rhombohedral yttrium scandium indium nitride Y2Sc2InN5 [#160], -2.25% strain along [0001], no Poisson relaxation / RPBE / mh* (harmonic average over directions) 0.606 m₀
SnPtS2Se2 [Pm] / PBE+D3(BJ) / mean distance d_avg of the 6 nearest atoms from the Sn site 2.644 angstrom
zirconium tin selenide ZrSnSe4, atomically thin sheet / PBEsol / work function 5.83 eV
trigonal tin silicide SnSi5 [#156], biaxially strained by -1.2% in the (0001) plane / LDA (remark: without LO-TO splitting) / highest-frequency Γ mode without LO–TO splitting 496 cm⁻¹
orthorhombic AlTaO4 (aluminum tantalate) [#65] / optB88-vdW / V/N 10.6 Å³ per atom [experiment: AlTaO4 (C2/m): volume = 11.73 Å³/atom (diffraction)]
HfZr3Se8 [Amm2] / r2SCAN / V/N 24.0 Å³ per atom
orthorhombic Ga2InPAs2 [#44] / PBEsol / V/N 23.5 Å³ per atom
hexagonal ordered Sn0.5Ge0.5 [#187], biaxially strained by +3% in the (11-20) plane / PBEsol / density of states within about 0.2 eV of the Fermi energy 0.085 states/eV per atom / ΔE vs. the undeformed cell 16.67 meV atom⁻¹ / average in-plane stress (σxx + σyy)/2 (tensile > 0) 3.075 GPa
cubic perovskite cesium germanium triiodide / HSE06 / theoretical direct band gap 0.574 eV [experiment: CsGeI3 (R3m): band gap = 1.6 eV]
Ga2BP3 [Imm2], at 10 GPa / r2SCAN / theoretical direct band gap 1.289 eV
CuAu-ordered Ga2AsSb [P-4m2] / PBEsol / unit-cell edge length a 4.167 angstrom / cell parameter along the c axis 5.897 angstrom / theoretical density 5.452 g/cm^3 / ⟨dNN⟩ 2.524 angstrom
monoclinic Cd6S2SeTe3 [#8] / Stillinger-Weber (force field) (remark: without LO-TO splitting) / highest-frequency Γ mode without LO–TO splitting 354 cm⁻¹
orthorhombic ordered CuCl0.5I0.5 [#26] / HSEsol / theoretical electronic band gap 2.27 eV
PbSrZr2O6 [P4/mmm] / SevenNet-l3i5 (machine-learned potential) / V/N 14.9 Å³ per atom
Ga3AlN4 [P3m1], -0.5% biaxial strain in the (10-10) plane / PET-OMat-S (machine-learned potential) / ΔE vs. the undeformed cell 0.683 meV atom⁻¹ / average in-plane stress (σxx + σyy)/2 (tensile > 0) -1.921 GPa
trigonal LaYO3 (lanthanum yttrium oxide) [#156] / LDA / theoretical electronic band gap 4.00 eV